| crystal | symmetry | system | functional | remark | result | observed |
|---|---|---|---|---|---|---|
| Sc5Bi4Se | - | (001) film, about 15 Å thick (on the ordered crystal's own axes), with Sb for the outermost Bi | DFT (r2SCAN) | - | work function 3.87 eV | - |
| (111) Ti$_{3}$Te surface | Pm$\bar{3}$m | slab thickness = 14.1 Å | DFT (PBEsol) | - | work function 3.89 eV | - |
| TiNbCo$_{4}$Al$_{2}$ | P$\bar{4}$m2 | - | r²SCAN+rVV10 | - | density of states within about 0.4 eV of the Fermi energy 0.767 states/eV per atom | - |
| YScCu$_{2}$O$_{2}$Se$_{2}$ | P4mm | - | DFT (PBEsol) | - | calculated largest gap near E$_{F}$ 1.169 eV; calculated highest occupied to lowest unoccupied eigenvalue gap 1.169 eV | - |
| Mg$_{3}$Zn$_{3}$S$_{5}$Se | Cm | - | DFT (r2SCAN) | - | E$_{f}$ -1.29 eV per atom | - |
| (010) HfPTe surface | Immm | slab thickness = 11.1 Å | MACE-MPA-0 (machine-learned potential) | - | surface formation energy 0.23 J m-2 | - |
| CrFe2GaC | P4/mmm | neutral Ga-on-Fe antisite, 30-atom cell, from the pure elements | DFT (r2SCAN) | - | formation enthalpy 1.35 eV | - |
| plutonium trihydride | P$\bar{3}$m1 | point defect Zr$_{\mathrm{Pu}}$, 1 of 12 replaced | SevenNet-0 (machine-learned potential) | - | energy of substitution 1.55 eV | - |
| (110) Cs$_{2}$AgRhF$_{6}$ surface | Fm$\bar{3}$m | slab thickness = 6.2 Å | r²SCAN+SOC | doubtful: it includes the strain energy of another functional's geometry | surface formation energy 0.42 J m-2 | - |
| Pt$_{2}$NiCu$_{5}$ | Pmmm | point defect Cu$_{\mathrm{Pt}}^{0}$, 32-atom cell, chemical potentials of the pure elements | mBEEF | doubtful: it includes the strain energy of another functional's geometry | formation enthalpy 0.60 eV | - |
| GaAlAsSb | Pmm2 | (100) surface, 18.8 Å film | DFT (PBEsol) | - | CBM depth below vacuum 4.20 eV | - |
| (100) SrCuGa$_{2}$Al surface | I$\bar{4}$m2 | slab thickness = 8.4 Å | DFT (r2SCAN) | - | surface formation energy 1.07 J m-2 | - |
| Ca$_{2}$Pt$_{3}$Cu | R$\bar{3}$m | point defect V$_{\mathrm{Cu}}^{0}$, 24-atom supercell | DFT (PBEsol) | - | density of states within about 0.4 eV of the Fermi energy 0.509 states/eV per atom | - |
| gallium arsenide | P4$_{2}$/mnm | - | DFT (r2SCAN) | - | cell volume per atom 24.0 Å^3/atom | GaAs (F-43m): volume = 22.59 Å³/atom (diffraction) |
| HfIr$_{3}$B$_{4}$ | P6$_{3}$/m | - | rev-vdW-DF2 | - | density of states within about 0.4 eV of the Fermi energy 0.255 states/eV per atom | - |
| lanthanum diarsenide | P2$_{1}$/c | - | PET-MAD-S 1.6 (machine-learned potential) | - | cell volume per atom 25.5 Å^3/atom | LaAs2 (Cc): volume = 24.90 Å³/atom (295 K, diffraction) |
| (001) FeCo$_{6}$Ni$_{5}$ surface | Immm | slab thickness = 5.2 Å | DFT (PBEsol) | - | work function 4.82 eV | - |
| Ba$_{2}$NiCu | R3m | point defect V$_{\mathrm{Ba}}^{0}$ (site 2 of 2), 28-atom supercell | DFT (LDA) | - | density of states within about 0.4 eV of the Fermi energy 0.832 states/eV per atom | - |
| ScMnNi$_{4}$ | F$\bar{4}$3m | point defect Li$_{\mathrm{Ni}}$, 1 of 16 replaced | MACE-MPA-0 (machine-learned potential) | - | energy of substitution 0.72 eV | - |
| ilmenite-type ZnSiO3 | R-3 | - | DFT (PBEsol) | - | G$_{H}$ 68.60 GPa; Young's modulus (Voigt–Reuss–Hill average) 185.3 GPa; elastic stiffness constant C$_{11}$ 432.8 GPa; elastic stiffness constant C$_{12}$ 164.6 GPa; elastic stiffness constant C$_{13}$ 99.41 GPa; elastic stiffness constant C$_{33}$ 310.5 GPa | - |
| (11$\bar{2}$0) palladium monotelluride surface | R3m | slab thickness = 22.1 Å | DFT (PBEsol) | - | density of states within about 0.2 eV of the Fermi energy 0.406 states/eV per atom | - |
| 1T-hafnium disulfide | P$\bar{3}$m1 | point defect Li$_{\mathrm{Hf}}$, 1 of 9 replaced | DFT (LDA) | doubtful | net spin magnetisation per cell 1.004 μ_B | - |
| InSbCl$_{6}$ | P312 | point defect O$_{\mathrm{i}}^{0}$, 24-atom cell, chemical potentials of the pure elements | r²SCAN+D3(BJ) | - | formation enthalpy 0.59 eV | - |
| Ga$_{7}$AlTe$_{3}$Se$_{5}$ | P3m1 | - | rVV10 | - | compression modulus 29 GPa | - |